First-principles data

r²SCAN0 run on X1-La2SiO5 finished: low-frequency dielectric constant = 13
optB86b-vdW run on LiCaN (Pnma) finished: crystallographic density Dx = 2.40 g/cm^3, E_compound − E_competing phases = -39 meV per atom
PBEsol run on La2NiP2 (P63/mmc) finished: average volume per atom = 22 Å³ per atom
HSE06, with r²SCAN's spin-orbit correction run on BaCu2O2 (I41/amd) finished: theoretical photodiode Eg = 2.57 eV
r²SCAN run on Ba4Ce2In2O11(010) surface (Pm) finished: ionization potential (IP) = 3.5 eV
HSE06 run on La3FeO6 (Cmc21) (remark: with a line 98% as strong at 286 cm⁻¹) finished: position of the strongest IR peak (HSE06) = 301 cm⁻¹
r²SCAN run on Cs3AuGe4(010) surface (Pmmn) finished: E_surf = 0.2 J m⁻²
ensemble Monte Carlo (on r²SCAN's valleys corrected by HSE06) run on ScAsTe (Pnma) (remark: with couplings borrowed from higher states) finished: drop in electron drift velocity from its peak to its value at twice the peak field = 9 %, maximum electron drift velocity = 0.48 10⁷ cm/s, field E at which electron vd reaches 90% of v_max = 24 kV/cm, μe along the field (Monte Carlo) = 330 cm²/Vs, average energy per electron in an electric field of 100 kV/cm = 0.218 eV, mean electron velocity over the first 50 nm of travel (E = 100 kV/cm) = 0.58 10⁷ cm/s
an index that was given by hand run on Hf4ZrN6 (C2/m), gap: HSE06 (remark: with an index that was given by hand) finished: two-pitch best-focus delta of the mask = 10.3 nm, film thickness required to reach an optical density of 3 at 193 nm = 75 nm, image contrast of the mask's dense lines = 99.8 %, optical constant n of the film at a wavelength of 193 nm = 4.20, imaginary part of the film's refractive index at 193 nm = 1.28
HSE06 run on Mg4GeSi (R-3m) finished: theoretical direct band gap = 1.32 eV
r²SCAN run on Ag2Ga2Se3S (C2) finished: average volume per atom = 24 Å³ per atom
r²SCAN0 run on AgIrF7 (Pnma) finished: theoretical band-gap energy = 3.1 eV
r²SCAN+U run on Ni2GeO4 (Pnma) finished: largest local moment = 1.71 μB, saturation magnetization = 0.00 T, magnetic energy difference ΔE = E_other − EFM (lowest-energy other order) = -10 meV per magnetic atom; vs measured: Ni2GeO4 (spinel, Fd-3m): ordered moment = 2.2 μB (for Ni, neutron diffraction)
r²SCANh run on NdTiTaO6 (Pna21) finished: crystallographic density Dx = 7.10 g/cm^3, E_compound − E_competing phases = -17 meV per atom
r²SCAN, with independent particles run on Sc5ZrC4 (C2/m) finished: imaginary part of the film's refractive index at 365 nm = 1.66, optical constant n of the film at a wavelength of 365 nm = 2.39
strained cells' levels (r²SCAN, without spin-orbit coupling) run on BaSe2S (P21), temperature: 300, bands: hse06, carriers: holes, doping: 19 finished: hole deformation potential Ξh = 2.0 eV
phonons alone in r²SCAN, at 300 K run on Ti2AlN MAX phase finished: r2SCAN electron mean free path at 300 K, including any spin-orbit correction = 8.3 nm, ρph(300 K) = 17.93 uOhm cm; vs measured: resistivity = 39 μΩ cm (295 K)
HSE06+D3 run on PbBi2Te4 (R-3m) finished: enthalpy of formation = -0.3 eV/atom; vs measured: formation enthalpy = -168.5 kJ/mol, or -0.2495 eV/atom (298 K)
r²SCAN run on ThSiTe (I4/mmm) finished: enthalpy of formation = -1.0 eV/atom
r²SCAN run on Ba2Mg3Si4(114) surface (C2/m) finished: vacuum work function = 3.5 eV
r²SCAN+U run on Ag3V2O8 (P-1) finished: enthalpy of formation = -1.3 eV/atom
Eliashberg theory (on r²SCAN's linear response, with PBEsol's spin-orbit correction) run on Th2Mo2C3 (C2/m) finished: Sommerfeld constant from r2SCAN with any spin-orbit coupling correction included = 5.89 mJ/(mol K²), superconducting transition temperature from anisotropic Eliashberg theory in r2SCAN, including any correction for spin-orbit coupling = 0.0 K, λ = 0.26, isotropic Migdal–Eliashberg critical temperature = 0.0 K, λ × mean-squared phonon energy from r2SCAN (SOC correction included, if any) = 430 meV², Allen-Dynes logarithmic average frequency ωln (r2SCAN, any SOC correction included) = 26.7 meV
r²SCAN run on rock-salt RbBr (Fm-3m), (110) surface finished: E_surf = 0.2 J m⁻²
G₀W₀@r²SCAN run on Na2MgGeO4 (Pc) finished: G0W0 Fermi surface complexity factor for holes = 1.2, mh* (G0W0, lightest direction) = 3.84 m_0, maximum directional hole effective mass (G₀W₀) = 11.07 m_0, assured hole Fermi-surface complexity factor Nv*K* at the G₀W₀ level = 1.2, assured hole density-of-states effective mass (G0W0) = 5.22 m_0
r²SCAN+rVV10 run on Pt2SnBi3 (R-3) finished: enthalpy of formation = -0.3 eV/atom
r²SCAN run on Co2GaGe2 (P-3m1) finished: enthalpy of formation = -0.1 eV/atom
strained cells' stresses (r²SCAN) run on Sc3InS6 (I41/amd), temperature: 600, bands: hse06, carriers: electrons, doping: 19 finished: longitudinal modulus M passed to AMSET = 96 GPa
Boltzmann equation in the hybrid HSE06 run on Mg3MoN4 (Pmn21) finished: HSE06 BTE fraction of phonon thermal conductivity arising from intermode tunneling at 300 K = 0.74 %, HSE06 Boltzmann-transport lattice thermal conductivity anisotropy (highest/lowest direction) at 300 K = 1.26, κL along the lowest-κ direction at 300 K (HSE06, BTE) = 33.08 W/m·K, average phonon linewidth-to-frequency ratio at 300 K from the Boltzmann transport equation with HSE06 = 0.67 %, orientationally averaged κph at T = 300 K from the BTE with HSE06 force constants = 38.26 W/m·K, HSE06 mean lattice thermal conductivity κ_lat at 300 K including boundary scattering in 20 nm grains = 8.42 W/m·K
r²SCAN run on TiMo3 (Immm), (121) surface finished: vacuum work function = 3.9 eV
r²SCAN, at 300 K with vibrations run on CaNi2Al (P63/mmc) finished: equilibrium volume at 300 K (r2SCAN + phonons) = 18.22 Å³ per atom
a Pourbaix diagram (r²SCAN, with tabulated energies of ions and oxides) run on Ti4NiC2 (Cmcm), pH: 7 finished: aqueous decomposition free energy ΔG_pbx at 1.23 V and pH 7 = 6.15 eV/atom, fraction of atoms, not counting oxygen and hydrogen, that pass into solution or the gas phase at pH 7 and a potential of 1.23 V = 43 %, volume of oxygen-bearing solid decomposition products relative to the original volume at 1.23 V and pH 7 = 1.4
HSE06 run on Sc3VO6 (R-3) finished: theoretical band-gap energy = 2.9 eV